Computed values

SnPt2S3Se3 [P3m1], +1.5% uniaxial strain along [11-20] | LDA | calculated electronic band gap: 0.18 eV
LaB3O6 [C2/c], +1.2% biaxial strain in the (001) plane | HSE06@PBE | calculated electronic band gap: 7.89 eV
Ge4 Hf1 N8 Si1 [C2/m], -2.25% axial strain along [001] at fixed cross-section | HSE06@PBE | calculated electronic band gap: 2.30 eV
Ba1 Mn2 O6 Sn1 [P4/mmm], under 3 GPa | PBEsol | calculated electronic band gap: 0.00 eV
S6 Sn2 V1 [P-3m1], -3% [11-20] uniaxial strain | PBE+D3(BJ) | calculated electronic band gap: 0.00 eV
Fe5 Pt2 Ru1 [Cmmm], shear strain of +0.75% between the [100] and [010] directions | PBE | calculated electronic band gap: 0.00 eV
As1 In3 P1 Sb1 [P3m1] | rSCAN | calculated electronic band gap: 0.00 eV
O8 Si3 Sn1 [P3], under biaxial strain of +1.5% in the (0001) plane | PBE | calculated electronic band gap: 3.57 eV
Ru1 Si2 [Fm-3m], using the CoSi2 cell parameters | PBEsol+SOC | calculated electronic band gap: 0.00 eV
β-quartz silica | HSE06@PBE | calculated electronic band gap: 7.36 eV; vs expt.: SiO2 (amorphous, fused silica): band gap 9.0 eV (298 K)
Al1 Ga1 N4 Sc2 [Cm], -4.5% biaxial strain in (001), no Poisson relaxation | PBE | calculated electronic band gap: 0.95 eV
AgCu3O2 [R-3m], at 8 GPa | B3LYP | calculated electronic band gap: 2.30 eV
potassium iodide (KI) [Pm-3m] | r2SCANh | calculated electronic band gap: 4.71 eV; vs expt.: KI (Fm-3m): band gap 6.3 eV
Hf2 N6 Nb1 Ti3 [C2/m], under biaxial strain of -1% in the (001) plane | r²SCAN | calculated electronic band gap: 0.00 eV
Fe1 S4 Sb1 [Cm], shear strain of +2.25% between the [010] and [001] directions | PBE+D3(BJ) | calculated electronic band gap: 0.00 eV
Ru3Mo [Pmmm] | r²SCAN | calculated electronic band gap: 0.00 eV
O9 Pb3 Ti1 Zr2 [Amm2] | PBE0 | calculated electronic band gap: 4.65 eV
Pb3 S1 Te2 [I4/mmm], ordered I4mm structure | PBEsol0 | calculated electronic band gap: 1.20 eV
Cd5 Pb1 S6 [Cm], using the Cd5HgS6 cell parameters | r²SCAN | calculated electronic band gap: 1.45 eV
Ge1 N4 O2 Si2 Ti1 [P1], +2.4% [010] uniaxial strain | LDA | calculated electronic band gap: 2.50 eV
Sn3GeO8 [C2/m] | PBE | calculated electronic band gap: 0.61 eV
Ni3GeS4O [P-6m2] | LAK | calculated electronic band gap: 0.00 eV
ScGaAl2N4 [P-42m], +0.8% biaxial strain in the (001) plane | B3LYP | calculated electronic band gap: 4.78 eV
marcasite-type ruthenium diantimonide, under biaxial strain of -2% in the (001) plane | WC | calculated electronic band gap: 0.00 eV; vs expt.: unstrained RuSb2 (orthorhombic marcasite-type, Pnnm): band gap 0.29 eV (single crystal, electrical resistivity)
Sc2SiGeO7 [Cm], on the lattice of In2SiGeO7 | PBEsol | calculated electronic band gap: 4.21 eV
Cd1 Mg2 O5 Zn2 [R3m] | PW91 | calculated electronic band gap: 0.86 eV
Pt1 S5 Se1 Sn2 [P3m1] | HSE06@PBE | calculated electronic band gap: 1.13 eV
Al1 Bi2 O6 Ti1 [R-3], +2.4% biaxial strain in (0001), no Poisson relaxation | LDA | calculated electronic band gap: 0.00 eV
Ge1 Si3 W2 [P2/m] | PBEsol+SOC | calculated electronic band gap: 0.00 eV
Ga1 In2 N3 [P-3m1], under biaxial strain of +2.25% in the (10-10) plane | GW (G0W0 from PBEsol) | calculated electronic band gap: 1.01 eV
Al1 In1 N2 [I-42d] | HSE06@PBE | calculated electronic band gap: 2.49 eV; vs expt.: Al0.5In0.5N (alloy, wurtzite, P63mc): optical gap 2.56 eV (film, sputtered on sapphire, degenerate n-type 10^20-10^21 cm-3, Burstein-Moss shifted)
magnesium silicon arsenide (MgSiAs2) [Pna21], using the MgSiP2 cell parameters | r2SCAN+D4 | calculated electronic band gap: 1.78 eV; vs expt.: unstrained MgSiAs2 (I-42d): optical gap 1.83 eV (at an unstated temperature)